| compound | space group | system | functional | remark | result | measured |
|---|---|---|---|---|---|---|
| beta-Si3N4(0001) surface | No. 176 | 7.3 Å thick film | PBEsol | - | surface energy per unit area 2.92 J/m^2 | Si3N4 (phase not stated): mean surface energy = 1.8 J/m² (clean powder) |
| WTiC2 | R-3m | (10-10) surface, 3.5 Å film | PBE | - | WF 3.93 eV | - |
| cubic SrF2 | - | - | r2SCAN | - | cell volume per atom 16.2 Å³ per atom | volume = 15.54 Å³/atom (diffraction) |
| indium selenide (InSe) | No. 160 | 2D sheet, 1-layer-thick film | LDA | - | electron effective mass m* 0.17 m_e | - |
| iron boride (FeB2) | No. 62 | (100) face, 7.2 Å thick film | PBEsol | - | WF 5.35 eV | - |
| HfZr2SiO8 | I-4 | neutral Zr vacancy (4-fold site), 24-atom cell, from the pure elements | PBEsol | - | E_form 16.39 eV | - |
| AgCuLiTeS3I | No. 1 | - | HSE06 | - | calculated E_g 2.07 eV | - |
| 2H graphite (C) | - | - | rev-vdW-DF2 | - | cell length a 2.466 Å; cell length c 6.639 Å; calculated density 2.283 g/cm^3; mean distance to the closest neighbouring atom 1.424 Å; average interlayer distance d 3.320 Å | a = 2.46, c = 6.71 Å (graphite, pyrolytic graphite), density = 2.26 g/cm³ (graphite, 298 K) |
| Ti4S4TeSe3 | No. 156 | 2D sheet, 1-layer-thick film | r2SCAN+D3(BJ)-ATM+SOC | - | WF 5.44 eV | - |
| intermetallic TaW2(001) surface | No. 69 | 20.3 Å thick film | PBE | - | calculated E_g 0.00 eV | - |
| CoNiSi4 | P4/nmm | Ga substituting for Si (next to 2 Co, 2 Ni and 6 Si), 1 in 32 | PBEsol | - | electronic density of states near the Fermi level (within about 0.4 eV) 0.208 states/eV per atom | - |
| ZrN | - | (10-10) film, about 11 Å thick, with C for the outermost N | PBEsol | - | electronic density of states near the Fermi level (within about 0.2 eV) 0.377 states/eV per atom | - |
| Ga3InN2As2 | No. 6 | - | PET-OMat-S (machine-learned potential) | - | ΔH_f -0.11 eV atom⁻¹ | - |
| In2GaAl2P5 | R3m | (11-20) surface, 6.0 Å film | HSE06+D3(BJ) | - | calculated E_g 1.31 eV | - |
| PdSe2 | Pa-3 | (001) surface, 9.4 Å film | r2SCAN | - | surface energy per unit area 0.26 J/m^2 | - |
| Al2O3 | R3m | (11-20) surface, 9.1 Å film | PBE | - | ionisation energy 6.57 eV | - |
| molybdenum tungsten sulfide (MoW2S6) | - | neutral sulfur-on-molybdenum antisite in a sheet, supercell of 36 atoms | HSE06 | - | calculated width of the largest electronic gap close to E_F 0.968 eV; calculated HOMO-LUMO gap 0.968 eV | - |
| titanium iridium silicide (TiIrSi2) | No. 11 | (001) face, 18.1 Å thick film | r2SCAN+rVV10 | - | WF 5.04 eV | - |
| gallium aluminum arsenide (GaAlAs2) | No. 156 | mercury incorporated on the aluminum sublattice, -0.8% (0001) epitaxial strain, dopant fraction 1/9 | PET-OMAD-S (machine-learned potential) | - | ΔE_sub 1.56 eV | - |
| zinc-blende AlP | F-43m | (110) surface, 3.9 Å film | r2SCAN+D3(BJ) | doubtful: it includes the strain energy of another functional's geometry | surface energy per unit area 0.96 J/m^2 | - |
| Sn4S7Se | No. 160 | arsenic incorporated on the sulfur sublattice (site 2 of 3), dopant: As, 14.3% | PBE | - | calculated width of the largest electronic gap close to E_F 0.316 eV; calculated HOMO-LUMO gap 0.000 eV | - |
| Sn2Si3C4Ge | Cm | neutral C-on-Si antisite (next to 4 C), 30-atom cell, from the pure elements | optB88-vdW | doubtful: it includes the strain energy of another functional's geometry | E_form 4.66 eV | - |
| InGaAsSb(11-20) surface | No. 160 | 8.8 Å thick film | PBE | - | ionisation energy 4.73 eV | - |
| Hf2GeSiTe2 | No. 115 | neutral interstitial oxygen atom, supercell of 24 atoms | PBEsol | - | electronic density of states near the Fermi level (within about 0.4 eV) 0.198 states/eV per atom | - |
| Fe | No. 139 | neutral interstitial oxygen atom, supercell of 32 atoms | PBE | - | electronic density of states near the Fermi level (within about 0.4 eV) 1.261 states/eV per atom; spin polarization near E_F 3.93 %; total spin moment m_s of the cell 4.121 μB; largest local spin magnetic moment μ_spin 1.720 μB | - |
| intermetallic PtIn2 | No. 225 | magnesium incorporated on the indium sublattice, dopant: Mg, 25% | revTPSS | - | electronic density of states near the Fermi level (within about 0.4 eV) 0.394 states/eV per atom | - |
| indium sulfide (In2S3) | No. 167 | (0001) face, 8.7 Å thick film | PET-MAD-S 1.6+D3(BJ) (machine-learned potential) | - | surface energy per unit area 0.26 J/m^2 | - |
| vanadium molybdenum cobalt silicide (VMo3Co4Si4) | No. 215 | - | PBE | - | magnetization M 0.15 Bohr magnetons per atom | - |
| indium gallium nitride (InGaN2) | No. 156 | (11-20) face, 8.4 Å thick film | PBEsol | - | ionisation energy 5.46 eV | - |
| Ga2PAs | No. 8 | neutral phosphorus vacancy defect, 36-atom supercell under -0.75% (11-20) biaxial strain ({110} of the parent cubic lattice) | r2SCANh | - | largest local spin magnetic moment μ_spin 0.091 μB | - |
| In(0001) surface | No. 194 | 5.4 Å thick film | PBEsol | - | WF 4.09 eV | In (I4/mmm): work function = 4.09 eV (polycrystal, photoelectric effect) |
| Cu2InAlO4 | P-3m1 | (11-20) surface, 6.1 Å film | PBE+D3 | doubtful: it includes the strain energy of another functional's geometry | surface energy per unit area 0.93 J/m^2 | - |